Simulation summary

- Cu$_{6}$Mg$_{2}$B (space group Fm-3m): BEEF-vdW (remark: without LO-TO splitting) highest Γ-point phonon frequency 542 1/cm
- RuMoTi (space group P4/nmm): DFT-HSE06 (remark: without LO-TO splitting) highest Γ-point phonon frequency 324 1/cm
- Zn$_{4}$SrBa (space group Imm2): DFT-PBEsol (remark: without LO-TO splitting) highest Γ-point phonon frequency 139 1/cm
- InAlSe3 (space group C2/m): HSE06+D3(BJ) (remark: without LO-TO splitting) highest Γ-point phonon frequency 402 1/cm
- copper germanium telluride (space group Imm2): DFT-r2SCAN (remark: without LO-TO splitting) highest Γ-point phonon frequency 219 1/cm
- Ba$_{6}$S$_{5}$Te (space group C2/m): DFT-PBEsol (remark: without LO-TO splitting) highest Γ-point phonon frequency 216 1/cm
- barium metavanadate (space group Pbam): HISS (remark: without LO-TO splitting) highest Γ-point phonon frequency 1078 1/cm
- B2NP (space group Pmn21), at 6 GPa: DFT-PBEsol (remark: without LO-TO splitting) highest Γ-point phonon frequency 1023 1/cm
- Pt$_{3}$Hf$_{5}$ (space group P-4m2), under uniaxial strain of +3% in the [001] direction, other dimensions fixed: DFT-r2SCAN (remark: without LO-TO splitting) highest Γ-point phonon frequency 229 1/cm
- Al$_{3}$CuP$_{2}$Se$_{2}$ (space group P-4m2), biaxially strained by +2% in the (001) plane, cell otherwise fixed: DFT-r2SCAN (remark: without LO-TO splitting) highest Γ-point phonon frequency 433 1/cm
- gamma-silicon nitride (space group Fd-3m): r²SCAN+D3(BJ) (remark: without LO-TO splitting) highest Γ-point phonon frequency 994 1/cm [measured: Si3N4 (P63/m): highest zone-centre phonon = 1047 cm⁻¹ (Raman)]
- PbAg$_{2}$Cl$_{4}$ (space group C2/m): GFN1-xTB (tight binding) (remark: without LO-TO splitting) highest Γ-point phonon frequency 266 1/cm
- α-Sr2VO4 (space group I4/mmm): DFT-PBEsol (remark: without LO-TO splitting) highest Γ-point phonon frequency 577 1/cm [measured: highest zone-centre phonon = 605 cm⁻¹ (polycrystal, 280 K, Lorentz fit to infrared reflectivity)]
- GaTi$_{4}$Si (space group I422): MACE-MPA-0 (machine-learned potential) (remark: without LO-TO splitting) highest Γ-point phonon frequency 287 1/cm
- Ni$_{3}$RuLu$_{2}$ (space group R-3m), under biaxial strain of -2.4% in the (10-10) plane: DFT-HSE06 (remark: without LO-TO splitting) highest Γ-point phonon frequency 295 1/cm
- Pb$_{3}$Se$_{2}$Te (space group P-3m1): DFT-r2SCAN (remark: without LO-TO splitting) highest Γ-point phonon frequency 143 1/cm
- BeSrSbH (space group P3m1), uniaxial strain ε = -3% along [0001]: SOGGA11 (remark: without LO-TO splitting) highest Γ-point phonon frequency 1463 1/cm
- ZnCdMg$_{2}$S$_{4}$ (space group P-4m2): DFT-PBEsol (remark: without LO-TO splitting) highest Γ-point phonon frequency 400 1/cm
- Ti3N4 (space group R-3m): DFT-PBEsol (remark: without LO-TO splitting) highest Γ-point phonon frequency 709 1/cm
- AuLaO$_{2}$ (space group R-3m): DFT-r2SCAN (remark: without LO-TO splitting) highest Γ-point phonon frequency 638 1/cm
- GaTaOCl4 (space group C2): rVV10 (remark: without LO-TO splitting) highest Γ-point phonon frequency 511 1/cm
- NaRuF6 (space group R-3), +1% biaxial strain in the (0001) plane: DFT-r2SCAN (remark: without LO-TO splitting) highest Γ-point phonon frequency 659 1/cm
- AuCs$_{5}$O$_{2}$Se (space group P4/mmm): DFT-HSE06 (remark: without LO-TO splitting) highest Γ-point phonon frequency 581 1/cm
- Be$_{6}$CdS$_{7}$ (space group R3m): PET-MAD-S 1.6+D3(BJ) (machine-learned potential) (remark: without LO-TO splitting) highest Γ-point phonon frequency 666 1/cm